First-principles data

Compound	Space group	Case	Functional	Remark	Computed minimum direct band gap [eV]	lab value
In3Al2GaP3As3	Cm	-3% uniaxial strain along [001]	HSE06@PBE	-	1.753	-
AgBiNH	R3m	-	vdW-DF	-	1.103	-
cubic SrTiO3	Pm-3m	on the lattice of BaTiO3	HSE	-	3.490	unstrained SrTiO3 (perovskite, Pm-3m): smallest direct gap 3.75 eV (ellipsometry)
wurtzite SnC	P63mc	-	HSE06@PBE	-	1.508	-
MgCd2ZnS4	P3m1, #156	-1.2% uniaxial strain along [11-20]	HSE06@PBE	-	2.600	-
ordered In0.5Ga0.5N	P3m1, #156	-	HSE06@PBE	-	1.258	In0.5Ga0.5N (alloy, wurtzite, P63mc): band gap 1.75 eV (film, 295 K, optical absorption)
W4S5Se3	Cm	+1% uniaxial strain along [001], other dimensions held	PBE+D3(BJ)	-	1.123	-
Bi4PO4I	C2/m, #12	-	DFT-LDA	doubtful: the gap is so narrow that the bands may be crossed or inverted	0.103	-
beta-Si3N4	-	-	GFN1-xTB (tight binding)	-	5.210	Si3N4 (cubic spinel, Fd-3m): band gap 4.8 eV (powder, soft X-ray absorption and emission spectroscopy)
Nb2O5	Cmmm, #65	+2% uniaxial strain along [001]	HSE06@PBE	-	3.889	unstrained Nb2O5 (orthorhombic T-phase, Pbam): band gap 3.42 eV (powder, UV-vis spectroscopy)
CsGeCl3	Pm-3m, #221	on the lattice of CsGeBr3	GW (G0W0 from LDA)	-	2.629	-
Sn4Ge4SeTe7	Cm, #8	-1.5% biaxial strain in the (100) plane	r²SCAN	-	0.443	-
GaS	P-6m2, #187	-	GW (G0W0 from PBE)	-	2.717	GaS (P63/mmc): smallest direct gap 2.79 eV (powder, diffuse reflectance)
zinc-blende Si0.5Ge0.5	F-43m, #216	-	HSE06@PBE	-	2.142	-
ScN	F-43m, #216	on the lattice of InN	rSCAN	-	2.784	unstrained ScN (rock-salt, Fm-3m): smallest direct gap 2.1 eV
AlB4N5	Cm, #8	-	rev-vdW-DF2	-	2.720	-
Sc2O2Se	I4/mmm	-	HSE	-	3.059	-
La2ScAlO6	P4/mmm, #123	-	TPSS	-	3.016	-
1T-HfSe2	P-3m1, #164	-	HSE	-	2.166	smallest direct gap 2.02 eV (1T, reflectivity)
ZrO2	Pbca	-	vdW-DF-cx	-	3.733	ZrO2 (monoclinic, P21/c): smallest direct gap 5.3 eV (electron energy loss spectroscopy)
ordered InSe0.5S0.5	R3m, #160	-	PBE+D3(BJ)	-	0.498	-
Ag2TaNbO6	R3, #146	-	DFT-LDA	-	1.468	-
cubic LaAlO3	-	+1% biaxial strain in the (001) plane	GW (G0W0 from PBE)	-	4.632	unstrained LaAlO3 (R-3c): band gap 5.6 eV (single crystal, optical measurement)
ordered AlSe0.25S0.75	Pm, #6	-	rev-vdW-DF2	-	1.925	-
Y2Sc2InN5	R3m, #160	-	GGA-PBE	-	1.238	-
ordered Cd0.75Zn0.25Se	Cmmm, #65	-	LAK	-	0.430	-
Sn2SeH2	C2/m, #12	-	r²SCAN	-	1.264	-
AlBNP	P-6m2	-2.4% biaxial strain in the (0001) plane	HSE06@PBE	-	1.370	-
Ge3Si	P-4m2	-	B3PW91	-	1.464	-
BaSrTi2O6	Amm2, #38	-	HSE	-	3.779	BaSrTi2O6 (alloy, Pm-3m): smallest direct gap 3.96 eV (film, optical transmittance)
Ti3Pt2NiGe3	I-4m2, #119	-	GGA-PBEsol	-	0.815	-
1T-HfS2	P-3m1	-1.5% biaxial strain in the (0001) plane	HSE	-	2.715	-